{"formula": "Heusler MnCo2Si", "xc": "r²SCAN", "enthalpy of formation [eV atom⁻¹]": -0.49, "experiment": "formation enthalpy -169.6 kJ/mol (powder, 298 K, high-temperature direct synthesis calorimetry)"}
{"formula": "NaV6O15", "sg": "Cm", "xc": "r²SCAN", "enthalpy of formation [eV atom⁻¹]": -2.51, "experiment": "NaV6O15 (C2/m): formation enthalpy -1200 kcal/mol (298 K)"}
{"formula": "Al2NbTi2", "sg": "P2_1/m", "xc": "r²SCAN", "enthalpy of formation [eV atom⁻¹]": -0.39}
{"formula": "Sr5C2Te", "sg": "Cm", "xc": "r²SCAN", "enthalpy of formation [eV atom⁻¹]": -0.52}
{"formula": "ZrSi3", "sg": "Pmma", "xc": "r²SCAN", "enthalpy of formation [eV atom⁻¹]": -0.46}
{"formula": "Bi2CuInO6", "sg": "P-1", "xc": "r2SCAN+rVV10", "enthalpy of formation [eV atom⁻¹]": -1.28}
{"formula": "ScGeO5B", "sg": "P2_1/c", "xc": "r2SCAN+rVV10", "enthalpy of formation [eV atom⁻¹]": -2.77}
{"formula": "Cu3Sb2", "sg": "Pnma", "xc": "r2SCAN+rVV10", "enthalpy of formation [eV atom⁻¹]": 0.03}
{"formula": "Ta2Se3", "sg": "P2_1/m", "xc": "r2SCAN+rVV10", "enthalpy of formation [eV atom⁻¹]": -0.87}
{"formula": "MgBe3TiB3P3O18", "sg": "P31c", "xc": "HSE", "enthalpy of formation [eV atom⁻¹]": -2.59}
{"formula": "Pb2SbF", "sg": "R-3m", "xc": "r2SCAN+rVV10", "enthalpy of formation [eV atom⁻¹]": -0.88}
{"formula": "WZr2N4", "sg": "P2_1", "xc": "r²SCAN", "enthalpy of formation [eV atom⁻¹]": -1.38}
{"formula": "BaSrHfTiO6", "sg": "F-43m", "xc": "r²SCAN", "enthalpy of formation [eV atom⁻¹]": -3.54}
{"formula": "MoTiCoS6", "sg": "Pm", "xc": "r2SCAN+rVV10", "enthalpy of formation [eV atom⁻¹]": -0.95}
{"formula": "ZnV4Si3", "sg": "I4/mcm", "xc": "r²SCAN", "enthalpy of formation [eV atom⁻¹]": -0.34}
{"formula": "Zn2Ca3O5", "sg": "R-3m", "xc": "r²SCAN", "enthalpy of formation [eV atom⁻¹]": -2.44}
{"formula": "Sn2AuSiAs3", "sg": "P1", "xc": "r2SCAN+rVV10", "enthalpy of formation [eV atom⁻¹]": -0.07}
{"formula": "LaGa2P3", "sg": "Imm2", "xc": "r2SCAN+rVV10", "enthalpy of formation [eV atom⁻¹]": -0.88}
{"formula": "WTiLa2S6", "sg": "P-1", "case": "spin-unpolarized", "xc": "r2SCAN+rVV10", "enthalpy of formation [eV atom⁻¹]": -1.80}
{"formula": "ZnCuSrF7", "sg": "P2_1/c", "xc": "r²SCAN", "enthalpy of formation [eV atom⁻¹]": -2.73}
{"formula": "ScPdZnF7", "sg": "P-1", "xc": "r²SCAN", "enthalpy of formation [eV atom⁻¹]": -2.88}
{"formula": "Ni6CrMo", "sg": "P4/mmm", "xc": "r²SCAN", "enthalpy of formation [eV atom⁻¹]": -0.01}
{"formula": "Zr2Cd3CaNa4O10", "sg": "C2/m", "xc": "HSE", "enthalpy of formation [eV atom⁻¹]": -2.17}
{"formula": "AlZnPO", "sg": "P1", "xc": "r2SCAN+rVV10", "enthalpy of formation [eV atom⁻¹]": -1.53}
{"formula": "NbN2", "sg": "I4/mmm", "xc": "r²SCAN", "enthalpy of formation [eV atom⁻¹]": -0.76}
{"formula": "CoFe2WP2", "sg": "Pmn2_1", "xc": "revTPSS", "enthalpy of formation [eV atom⁻¹]": -0.50}
{"formula": "PdSi6", "sg": "R-3m", "xc": "r²SCAN", "enthalpy of formation [eV atom⁻¹]": -0.10}
{"formula": "Ti5SiSb2", "sg": "Cmcm", "xc": "r²SCAN", "enthalpy of formation [eV atom⁻¹]": -0.63}
{"formula": "LiAgGeO2", "sg": "Cm", "xc": "r²SCAN", "enthalpy of formation [eV atom⁻¹]": -1.50}
{"formula": "CuHf2Si3", "sg": "P2_1/m", "xc": "r²SCAN", "enthalpy of formation [eV atom⁻¹]": -0.51}
{"formula": "magnesium hafnate", "sg": "R3c", "xc": "r²SCAN", "enthalpy of formation [eV atom⁻¹]": -3.44}
{"formula": "Ti7Ga2O6", "sg": "C2/m", "xc": "r²SCAN", "enthalpy of formation [eV atom⁻¹]": -2.35}